When BaSn2 (Fd-3m) is calculated with DFT (r2SCAN), the density is 6.456 g/cm³, the mean distance to the nearest neighbour is 3.429 Å, the lattice constant a is 9.170 Å and the mean distance from the Sn site to its 6 nearest neighbours is 3.242 Å.
When LaPd4Zn (Cmmm) is calculated with DFT (PBEsol), the density of states within about 0.2 eV of the Fermi level is 0.390 states/eV per atom, the shear modulus (Hill average) is 49.46 GPa, the Young's modulus (Hill average) is 132.6 GPa, the Poisson's ratio (Hill average) is 0.340, the longitudinal speed of sound in a polycrystal is 4.540 km/s and the transverse speed of sound in a polycrystal is 2.235 km/s.
We ran vdW-DF3-opt2 on O7Si2SrZr (C2) (lattice parameters set to SrZrGe2O7 values) and found that its computed band gap is 4.3 eV.
When CoHfPdSi2 (I-4m2) is calculated with hybrid DFT (HSE06) (remark: without LO-TO splitting), the highest zone-center phonon frequency is 555 cm⁻¹.
When AgCuZnSnTe4 (I-4) is calculated with DFT (LDA), the computed band gap is 0.0 eV.
We ran HSEsol on BaMnSO (P21/m) and found that its computed band gap is 3.1 eV.
When Cu2Ga3La (P6/mmm) (-1.6% equibiaxial strain in (10-10)) is calculated with DFT (r2SCAN), the volume is 17 Å³ per atom.
When AuTbY2Zn2 (P-3m1) is calculated with PET-OMat-S (machine-learned potential), the volume is 23 Å³ per atom.
When LiO (P-62m) (ε_[1-100] = +3%, uniaxial) is calculated with DFT (r2SCAN), the computed band gap is 2.5 eV. When unstrained LiO (P63/mmc) is measured, the optical gap is 3.0 eV (powder, 295 K, UV/Vis diffuse reflectance).
When Co2NiAl (P4/mmm) (-3% uniaxial strain along [110]) is calculated with DFT (LDA) (remark: without LO-TO splitting), the highest zone-center phonon frequency is 402 cm⁻¹.
We ran rVV10 on Sn2Te6Zr (C2/m) and found that its lowest optical phonon at the zone centre (negative if imaginary) is 27.18 cm⁻¹.
When CN3Nb2Ta2 (Pm) is calculated with SevenNet-l3i5 (machine-learned potential), the shear modulus (Hill average) is 184.1 GPa, the Young's modulus (Hill average) is 465.6 GPa, the Poisson's ratio (Hill average) is 0.265, the longitudinal speed of sound in a polycrystal is 7.159 km/s, the transverse speed of sound in a polycrystal is 4.049 km/s and the elastic Debye temperature is 600.5 K.
When Mg5Sc3 (I4/mmm) is calculated with DFT (PBEsol) (remark: without LO-TO splitting), the highest zone-center phonon frequency is 264 cm⁻¹.
We ran MGGAC on As5BGa4 (I-4m2) (lattice parameters set to Ga4BP5 values) and found that its computed smallest direct gap is 1.030 eV.
We ran hybrid DFT (HSE06) on BaCaOTe (P63mc) and found that its elastic Debye temperature is 202.4 K.
When MoNb6Zn (I4/mmm) is calculated with hybrid DFT (HSE06), the volume is 17 Å³ per atom.